First-principles data

Task: estimate the r²SCAN+rVV10 result for monoclinic Ag4Au5Cu in P2/m.
Answer: energy of formation -0.06 eV per atom

Q: What does PET-OMAD-S+D3(BJ) (machine-learned potential) give for 87R-silicon carbide in R3m (+0.8% biaxial strain in the (0001) plane)?
A: The volume is 10.3 Å³ per atom.
In the lab, unstrained SiC (R3m) shows a volume of 10.35 Å³/atom (diffraction).

Task: estimate the rSCAN result for MgZrZn in P4/nmm.
Answer: energy of formation -0.15 eV per atom

Q: What does r2SCAN give for tetragonal Ti2Co4GaAl in I-4m2 (remark: doubtful)?
A: The net moment is 0.25 μB per atom.